formula & space group & observed & method & result \\
\hline
HgSO₄ & Pmn2₁, #31 & a = 6.572, b = 4.778, c = 4.812 Å (diffraction, on the paper's own axes) & r2SCAN+D3 & unit-cell parameter a 6.621 angstrom; b 4.760 angstrom; lattice parameter c 4.817 angstrom \\
KAg₁₁V₄O₁₆ (potassium silver vanadium oxide) & Pbca, #61 & - & DFT (PBEsol) & unit-cell parameter a 10.301 angstrom; b 16.491 angstrom; lattice parameter c 10.496 angstrom \\
AgAuTe₄ (silver gold telluride) & P2/c, #13 & b = 4.478 Å (X-ray structure refinement, on the paper's own axes) & vdW-DF3-opt2 & unit-cell parameter a 8.928 angstrom; b 4.429 angstrom; lattice parameter c 10.220 angstrom; β angle 124.37 deg \\
Na3WO4Cl & P4/nmm & a = 7.518, c = 5.36 Å (293 K, diffraction) & r2SCAN meta-GGA & unit-cell parameter a 7.466 angstrom; lattice parameter c 5.310 angstrom \\
cubic perovskite CsCaCl₃ & - & a = 5.399 Å (cubic perovskite, 260 K, neutron powder diffraction) & HSE06+D3 & unit-cell parameter a 5.353 angstrom \\
fcc Cu & - & a = 3.62 Å (fcc, 300 K) & vdW-DF2 & unit-cell parameter a 3.754 angstrom \\
defect chalcopyrite HgIn₂Te₄ & I-4, #82 & a = 6.186, c = 12.37 Å (defect chalcopyrite, 298 K, structure assignment marked uncertain) & r2SCAN+D3 & unit-cell parameter a 6.294 angstrom; lattice parameter c 12.471 angstrom \\
Na2W2O7 & Cmce & a = 7.216, b = 11.899, c = 14.716 Å (diffraction, on the paper's own axes) & r2SCAN0 & unit-cell parameter a 7.174 angstrom; b 11.821 angstrom; lattice parameter c 14.684 angstrom \\
yellow InCl & - & a = 12.368 Å (cubic) & r2SCAN+D4 & unit-cell parameter a 12.457 angstrom \\
cubic perovskite KMnF₃ & - & a = 4.186 Å (cubic perovskite, 293 K) & PBE+U & unit-cell parameter a 4.278 angstrom \\
K₄Si₂₃ (potassium silicide) & Pm-3n, #223 & a = 10.275 Å (clathrate I) & DFT (PBEsol) & unit-cell parameter a 10.261 angstrom \\
monoclinic GeP & C2/m & a = 15.14, b = 3.638, c = 9.19 Å (on the paper's own axes) & optB88-vdW & unit-cell parameter a 15.465 angstrom; b 3.686 angstrom; lattice parameter c 9.330 angstrom; β angle 101.54 deg \\
kyawthuite (BiSbO₄) & C2/c, #15 & b = 4.878 Å (single crystal, single-crystal XRD, on the paper's own axes) & SCAN & unit-cell parameter a 12.023 angstrom; b 4.907 angstrom; lattice parameter c 5.494 angstrom; β angle 105.27 deg \\
Ni2MnGa & Fm-3m & a = 5.825 Å (L2_1, 298 K) & HSE06 hybrid DFT & unit-cell parameter a 5.863 angstrom \\
SrCd2Sb2 & P-3m1 & a = 4.709, c = 7.822 Å (diffraction) & r2SCAN+D4 & unit-cell parameter a 4.731 angstrom; lattice parameter c 7.832 angstrom \\
Na3Si17 & Fd-3m & a = 14.717 Å (single crystal, X-ray diffraction from) & vdW-DF3-opt2 & unit-cell parameter a 14.745 angstrom \\
chalcopyrite AgGaTe₂ & - & a = 6.29 Å (chalcopyrite, X-ray diffraction) & OFR2 & unit-cell parameter a 6.295 angstrom; lattice parameter c 12.063 angstrom \\
C14 TiMn₂ & - & a = 4.832, c = 7.93 Å (C14) & revPBE+D3 & unit-cell parameter a 4.672 angstrom; lattice parameter c 7.715 angstrom \\
cotunnite-type CaH₂ & Pnma, #62 & a = 5.925, b = 3.581, c = 6.776 Å (diffraction, on the paper's own axes) & r2SCAN meta-GGA & unit-cell parameter a 5.888 angstrom; b 3.555 angstrom; lattice parameter c 6.759 angstrom \\
A15 V3Sn & Pm-3n & a = 4.96 Å (beta-W type, polycrystal, X-ray diffraction) & vdW-DF3-opt2 & unit-cell parameter a 4.922 angstrom \\
zircon-type LuPO4 & I41/amd & a = 6.792, c = 5.954 Å (diffraction) & PBE+D3 & unit-cell parameter a 6.820 angstrom; lattice parameter c 5.982 angstrom \\
alpha-Co₂Si & - & a = 4.918, b = 3.738, c = 7.109 Å (diffraction, on the paper's own axes) & vdW-DF-cx & unit-cell parameter a 4.823 angstrom; b 3.680 angstrom; lattice parameter c 6.991 angstrom \\
Pb₄Ga₄GeS₁₂ & P-42₁c, #114 & a = 12.673, c = 6.128 Å (293 K, diffraction) & SCAN & unit-cell parameter a 12.781 angstrom; lattice parameter c 6.173 angstrom \\
KBaB₅O₉ & P2₁/c, #14 & - & r2SCAN meta-GGA & unit-cell parameter a 6.704 angstrom; b 14.549 angstrom; lattice parameter c 8.502 angstrom; β angle 104.43 deg \\
CsCeCdSe₃ (cesium cerium cadmium selenide) & Cmcm, #63 & a = 4.388, b = 15.758, c = 11.424 Å (153 K, diffraction, on the paper's own axes) & vdW-DF3-opt2 & unit-cell parameter a 4.383 angstrom; b 15.667 angstrom; lattice parameter c 11.336 angstrom \\
cyanospinel K₂Cd(CN)₄ & - & a = 12.87 Å (H1_1 (spinel type), diffraction) & r2SCAN+D3 & unit-cell parameter a 12.792 angstrom \\
wolframite-type MnWO₄ & - & a = 4.824, b = 5.75, c = 4.99 Å (on the paper's own axes) & vdW-DF-cx & unit-cell parameter a 4.726 angstrom; b 5.715 angstrom; lattice parameter c 4.980 angstrom; β angle 91.08 deg \\
body-centered cubic W & - & a = 3.16 Å (bcc, pyrolytic deposit) & BEEF-vdW & unit-cell parameter a 3.185 angstrom \\
Ba2V2Te2O11 & P21/m & - & DFT (PBE) & unit-cell parameter a 7.658 angstrom; b 7.771 angstrom; lattice parameter c 9.750 angstrom; β angle 93.98 deg \\
alpha-ZrSi & Pnma & a = 6.968, b = 3.778, c = 5.291 Å (diffraction, on the paper's own axes) & r2SCAN+D4 & unit-cell parameter a 6.989 angstrom; b 3.786 angstrom; lattice parameter c 5.306 angstrom \\
Heusler Pd₂ZrAl & Fm-3m, #225 & a = 6.406 Å (L2_1 Heusler, polycrystal, powder XRD) & DFT (PBEsol) & unit-cell parameter a 6.385 angstrom \\
Ti₂AlN (titanium aluminum nitride) & P6₃/mmc, #194 & a = 2.989, c = 13.614 Å (powder) & RPBE & unit-cell parameter a 3.013 angstrom; lattice parameter c 13.737 angstrom \\